Calculated properties

Q: What does DFT-PBEsol give for Mg₂NiCuGeP in Pmm2, no. 25?
A: The E_form is -0.41 eV/atom.

Task: estimate the r²SCAN+U result for gadolinium nickel oxide (GdNi₂O₄) in P2₁/c, no. 14.
Answer: E_form -2.02 eV/atom

Task: estimate the r²SCAN+U result for barium copper oxide (BaCu₁₀O₆) in P4₂2₁2, no. 94.
Answer: E_form -0.83 eV/atom

Task: estimate the DFT-r2SCAN result for Li2HfV6N9 in P6322.
Answer: E_form -1.27 eV/atom

Q: What does DFT-r2SCAN give for TiV3O in P4/nmm?
A: The E_form is -1.13 eV/atom.

Q: What does HSE06+D3 give for ordered KTe₀.₅Se₀.₅ in P31m, no. 157?
A: The E_form is -1.02 eV/atom.

Q: What does r²SCAN+rVV10 give for Rb₂BaGeTe₄ in P2₁3, no. 198?
A: The E_form is -1.06 eV/atom.

Q: What does DFT-HSE06 give for ordered Ga₁.₂₅Al₀.₇₅O₃ in Cm, no. 8?
A: The E_form is -2.40 eV/atom.

Q: What does DFT-r2SCAN give for PbHf(BO₃)₂ in R3̄, no. 148?
A: The E_form is -2.73 eV/atom.

Task: estimate the DFT-r2SCAN result for LiMgMn₂GeAs in P4mm, no. 99.
Answer: E_form -0.45 eV/atom

Q: What does DFT-r2SCAN give for Sc₃MgB₄N₂ in R3̄m, no. 166?
A: The E_form is -1.16 eV/atom.

Q: What does DFT-r2SCAN give for iron cobalt nickel silicide (Fe₃Co₂NiSi₂) in P4₂/mcm, no. 132?
A: The E_form is -0.36 eV/atom.

Task: estimate the DFT-r2SCAN result for cesium barium vanadium oxide (CsBaVO₄) in P2₁2₁2₁, no. 19.
Answer: E_form -2.86 eV/atom

Q: What does DFT-r2SCAN give for sodium cadmium indium sulfide (NaCd₂InS₄) in I4̄2m, no. 121?
A: The E_form is -0.93 eV/atom.

Task: estimate the DFT-r2SCAN result for nickel cobalt oxide (NiCo₃O₇) in P1̄, no. 2.
Answer: E_form -1.13 eV/atom

Task: estimate the DFT-r2SCAN result for MgTi4O3 in R-3m.
Answer: E_form -2.20 eV/atom

Task: estimate the DFT-r2SCAN result for LaPtIr2O6 in Cmmm.
Answer: E_form -1.46 eV/atom

Q: What does DFT-r2SCAN give for the Y-Ag compound YAg in Cmcm, no. 63?
A: The E_form is -0.30 eV/atom.
When YAg (Pm-3m) is measured, the formation enthalpy is -53.6 kJ/mol, or -0.278 eV/atom.

Q: What does DFT-r2SCAN give for platinum selenide (PtSe) in P4₂/m, no. 84?
A: The E_form is -0.38 eV/atom.

Task: estimate the DFT-HSE06 result for Ruddlesden-Popper SrLa₂Al₂O₇ in I4/mmm, no. 139.
Answer: E_form -3.33 eV/atom

Task: estimate the DFT-r2SCAN result for Sc₅S₄Cl₂ in R3̄m, no. 166.
Answer: E_form -2.15 eV/atom

Q: What does DFT-PBEsol give for cobalt nickel zinc silicide (Co₂Ni₂ZnSi₅) in P3̄m1, no. 164?
A: The E_form is -0.50 eV/atom.

Q: What does HSE06+D3 give for TiO2-II in Pbcn?
A: The E_form is -3.19 eV/atom.
Experimentally, TiO2 (phase not stated) has a formation enthalpy of -944.7 kJ/mol (298 K).

Task: estimate the DFT-r2SCAN result for the Pt-Au-In-Bi compound PtAuInBi in P6̄m2, no. 187.
Answer: E_form -0.29 eV/atom